Computed values

At the rSCAN level, a neutral Ni vacancy in Fe3Ni (Fm-3m) (32-atom cell, Fe-rich) (remark: doubtful: it includes the strain energy of another functional's geometry) shows a formation enthalpy of 1.6 eV.
According to PBE0@PBE, a two-dimensional structure of ordered Sb₂Te₂.₅S₀.₅ has a theoretical energy gap of 1.9 eV.
At the DFT-r2SCAN level, Ti₂NbAl₉ (C2/m) shows a mean density of states in a window of roughly ±0.4 eV centred on E_F of 0.329 states/eV per atom.
At the SevenNet-l3i5 (machine-learned potential) level, rocksalt NiO shows a mean atomic volume of 9 A^3/atom. When it is measured, the volume is 9.11 Å³/atom (diffraction).
According to PET-OMat-S (machine-learned potential), vanadium at the Mo position in TaMoS₄ (P-6m2) (biaxial ε_∥ = -1.2% on (0001), doping level 1/4) (remark: doubtful: it includes the strain energy of another functional's geometry) has a substitutional energy of 0.0 eV.
According to DFT-PBEsol, fcc Co has a mean atomic volume of 10 A^3/atom. When Co (Fm-3m) is measured, the volume is 11.13 Å³/atom (291 K, diffraction).
According to DFT (LDA), B2 CoSi (110) (d_slab = 11.7 Å) (remark: doubtful) has a work function of 5.1 eV. In experiments on CoSi (P213), the work function is 4.87 eV (polycrystal).
At the PBE+D3(BJ) level, W₃S₄Se₂ (Cm) shows a lattice constant a of 12.45 Å, a cell parameter along the b axis of 3.199 Å, a c of 9.625 Å and a β angle of the conventional unit cell of 121.4 degrees.
At the DFT-PBEsol level, Y₂Al₃As₂ (001) (C2/m) (d_slab = 21.0 Å) shows a surface formation energy of 0.7 J m-2.
According to DFT-PBE, a neutral Si vacancy (site 2 of 3) in SiGe (C2/m) (36-atom cell, Si-rich) has a formation enthalpy of 3.1 eV.
At the DFT (LDA) level, ZrMoN₂ (11-20) (P-6m2) (d_slab = 7.5 Å) shows a theoretical energy gap of 0.0 eV.
At the DFT-PBE level, Ni₂B (101) (I4/mcm) (d_slab = 8.0 Å) shows a mean density of states in a window of roughly ±0.2 eV centred on E_F of 0.625 states/eV per atom.
According to DFT-PBEsol, Cr₂AlAs (P2₁) has a lattice constant a of 4.657 Å, a cell parameter along the b axis of 4.715 Å, a c of 4.751 Å, a mass per unit volume of 6.559 g/cm³, a nearest-neighbor distance averaged over all atoms of 2.374 Å and a β angle of the conventional unit cell of 92.06 degrees.
According to DFT-PBEsol, the (10-10) surface of YLiSi (P-62m) (12.0 Å film) has a nearest-neighbor distance averaged over all atoms of 2.734 Å, a slab thickness between the outermost nuclei of 10.81 Å and a shortest nearest-neighbor distance of 2.629 Å.
At the DFT-r2SCAN level, Al₃PAs₂ (100) (I-4m2) (d_slab = 4.0 Å) shows an E_vac − E_CBM of 3.7 eV.
At the DFT-PBE level, ordered MgS₀.₅Se₀.₅ (11-20) (R3m) (d_slab = 6.2 Å) shows a theoretical energy gap of 2.7 eV.